Within PBE+D3(BJ), a 2D sheet of NbWMo2S8 (space group Cm) (1L nanosheet) is found to have a calculated energy band gap of 0.0 eV.

Within PBE, Sn2Pb3Si3 (space group P3m1) is found to have an E_form of 0.4 eV per atom.

In3AsSbP (space group Cmc21) was studied in revPBE, where its density of states within about 0.4 eV of the Fermi energy equals 0.410 states/eV per atom.

A sheet of MnBi2Te4 (space group R-3m) (2 layers) was studied in vdW-DF-cx, where its CBM depth below vacuum equals 4.1 eV.

A 2D sheet of BiSbSe3 (space group C2/m) (1L nanosheet) was studied in PBE+D3(BJ), where its mean distance to the closest neighbouring atom equals 2.686 Å, its thickness between the outermost atoms equals 6.925 Å, its cell parameter a equals 3.969 Å and its lattice parameter b equals 14.43 Å.

Within LDA (VWN), CrSi2-type tantalum digermanide is found to have a calculated energy band gap of 0.0 eV. Experiment gives TaGe2 (P6222) a band gap of 0 eV (C40, a metal, no gap).

Within r²SCAN, ordered Sn0.75Ge0.25 (space group P-4m2) is found to have an average volume per atom of 32 Å3/atom.

Within PBE, In5GaP3As3 (space group Cm) is found to have an E_form of -0.3 eV per atom.

Within PBE, HfVNiSi2 (space group I-4m2) (remark: doubtful: it includes the strain energy of another functional's geometry) is found to have an E_form of -0.5 eV per atom.

ordered In0.125Ga0.875Se0.875S0.125 (space group P3m1) was studied in PBE+D3(BJ), where its calculated maximum bandgap in the neighbourhood of the Fermi energy equals 0.777 eV and its calculated HOMO-LUMO energy gap ΔEHL equals 0.777 eV.

Within r²SCAN, the (10-10) facet of Tl2As2TiS6 (space group P-3) (5.7 Å thick) is found to have a calculated lowest direct band-gap energy E_dir of 1.191 eV.

Within LDA, tungsten-site niobium in delta-tungsten mononitride (sublattice concentration 1/18) is found to have a density of states within about 0.4 eV of the Fermi energy of 0.510 states/eV per atom.

ThAl3 (space group P63/mmc) was studied in r²SCAN, where its average volume per atom equals 21 Å3/atom.

Within HSE06@PBE, Mg3Cd3S4Se2 (space group Cm) is found to have a calculated maximum bandgap in the neighbourhood of the Fermi energy of 1.409 eV and a calculated HOMO-LUMO energy gap ΔEHL of 1.409 eV.

Within WC, the (110) facet of Ga3AsN2 (space group Cmc21) (10.3 Å thick) is found to have an E_vac − E_VBM of 5.4 eV.

Within MACE-MPA-0 (machine-learned potential), hexagonal titanium diboride is found to have an average volume per atom of 9 Å3/atom. In experiments on it, the volume is 8.55 Å³/atom (diffraction).